tetragonal NaAlGe (P4/nmm)
functional: OFR2
volume: 20.9 Å³/atom
lab value: volume 21.46 Å³/atom (diffraction)

NbFeSb (F-43m)
functional: LDA
spin moment of Nb: 0.00 μB
spin moment of Fe: 0.00 μB

rhombohedral sodium lutetium sulfide (R-3m)
functional: SCAN
theoretical band gap: 2.61 eV

monoclinic potassium tungstate (C2/m)
functional: vdW-DF-cx
lattice constant a: 12.386 Å
lattice constant b: 6.107 Å
lattice constant c: 7.551 Å
cell angle β: 115.70 degrees
lab value: a = 12.39, b = 6.105, c = 7.56 Å (crystal structure determination, on the paper's own axes)

tetragonal scheelite bismuth vanadate
functional: HSEsol
static dielectric constant: 81.1
lab value: BiVO4 (C2/c): static permittivity 68 (polycrystal, microwave measurement at 5 GHz)

NaCl-type lanthanum nitride
functional: HSE06+D3
volume: 17.9 Å³/atom
lab value: volume 18.30 Å³/atom (diffraction)

orthorhombic ErBiW2O9 (Pnma)
functional: revPBE+D3
lattice constant a: 32.029 Å
lattice constant b: 5.653 Å
lattice constant c: 3.954 Å
lab value: a = 32.112, b = 5.64, c = 3.958 Å (293 K, diffraction, on the paper's own axes)

beta-potassium chromate
functional: r2SCANh
remark: the highest of several in any direction
LO phonon at Γ: 1012 cm⁻¹

Tl2Cd2(SO4)3 (P213)
functional: r²SCAN
lattice constant a: 10.397 Å
lab value: a = 10.385 Å (langbeinite)

monoclinic Pr2Te4O11 (C2/c), geometry optimized with r2SCAN
functional: DD-r2SCANH
remark: 4f levels left out
theoretical least direct gap: 5.75 eV

RbAuI3 (C2/m), on the r2SCAN+rVV10 structure
functional: r2SCAN0
theoretical band gap: 1.45 eV
lab value: band gap 1.11 eV (distorted double perovskite, monoclinic, powder absorption spectroscopy)

GdAlO3 perovskite (Pnma)
functional: rVV10
theoretical band gap: 3.19 eV
lab value: optical gap 7.08 eV (host exciton energy)

BaFe2Se3 (Pnma)
functional: revPBE+D3
volume: 23.4 Å³/atom
lab value: volume 24.50 Å³/atom (5 K, diffraction)

zircon-type dysprosium vanadate
functional: PBE+D3
bulk modulus: 138 GPa
lab value: bulk modulus 118 GPa (powder, high-pressure X-ray diffraction in boron nitride)

orthorhombic lithium metasilicate (Cmc21)
functional: LAK
formation energy: -2.74 eV/atom
lab value: formation enthalpy -1648.5 kJ/mol, or -2.8476 eV/atom (298 K)

monoclinic praseodymium calcium oxyborate (Cm)
functional: PBE
formation energy: -2.96 eV/atom

hexagonal FeGe (P6/mmm)
functional: RPBE
lattice constant a: 4.996 Å
lattice constant c: 4.111 Å
lab value: a = 4.997 Å (hexagonal)

Ba3Dy2P4S16 (Pbcn)
functional: RPBE
remark: 4f levels left out
theoretical least direct gap: 2.52 eV

tetragonal Sr3Cu2Sc2O5S2 (I4/mmm)
functional: r2SCAN0
volume: 15.2 Å³/atom
lab value: volume 15.42 Å³/atom (diffraction)

monoclinic CuF2 (P21/c)
functional: PBE+D3
lattice constant a: 3.386 Å
lattice constant b: 4.584 Å
lattice constant c: 5.346 Å
cell angle β: 120.07 degrees
lab value: a = 3.302, b = 4.56, c = 5.352 Å (295 K, powder X-ray diffraction, on the paper's own axes)

monoclinic YCd4O(BO3)3 (Cm), geometry optimized with r2SCAN
functional: QSGW
theoretical least direct gap: 5.97 eV

monoclinic FeTe2O5Br (P21/c)
functional: B3LYP
net magnetic moment: 0.00 μB/atom

trigonal lead germanate (P3)
functional: vdW-DF2
elastic constant C33: 75.5 GPa
elastic constant C44: 17.8 GPa
elastic constant C66: 19.6 GPa
lab value: C33 94.2 GPa (298 K, ultrasonic), C44 22.3 GPa (298 K, ultrasonic), C66 21.1 GPa (298 K, ultrasonic)

monoclinic KSi2P3 (C2/c)
functional: PBEsol
lattice constant a: 10.105 Å
lattice constant b: 10.103 Å
lattice constant c: 21.049 Å
cell angle β: 96.88 degrees

orthorhombic cesium tetrachlorocuprate (Pnma)
functional: vdW-DF3-opt2
isotropic shear modulus: 5.47 GPa
isotropic Young's modulus: 14.7 GPa
isotropic Poisson's ratio: 0.346
elastic constant C11: 28.6 GPa
elastic constant C12: 7.0 GPa
elastic constant C13: 12.9 GPa

cryolite-type potassium hexafluoroyttrate (P21/c)
functional: PBEsol, harmonic, on the crystal relaxed again in that
remark: without LO-TO splitting
highest zone-center phonon frequency: 459 cm-1

orthorhombic lithium metagermanate (Cmc21)
functional: r2SCAN+rVV10
isotropic shear modulus: 44.7 GPa
isotropic Young's modulus: 113 GPa
isotropic Poisson's ratio: 0.261
elastic constant C11: 137 GPa
elastic constant C12: 50.6 GPa
elastic constant C13: 52.4 GPa

α-strontium metasilicate (C2/c)
functional: revPBE+D3
volume: 15.0 Å³/atom
lab value: volume 14.92 Å³/atom (293 K, diffraction)

corundum-type titanium(III) oxide (R-3c)
functional: RPBE
bulk modulus: 196 GPa
lab value: bulk modulus 208 GPa

cubic CsSnCl3 (Pm-3m)
functional: rev-vdW-DF2
formation energy: -1.61 eV/atom

spinel zinc chromite
functional: PBEsol
lattice constant a: 8.268 Å
lab value: a = 8.322 Å (cubic spinel, 59.3 K, synchrotron X-ray powder diffraction)

NaCl-type rubidium iodide
functional: optB86b-vdW
remark: without LO-TO splitting
highest zone-center phonon frequency: 80 cm-1
lab value: RbI (Fm-3m): highest zone-centre phonon 76 cm⁻¹ (film, far-infrared transmission)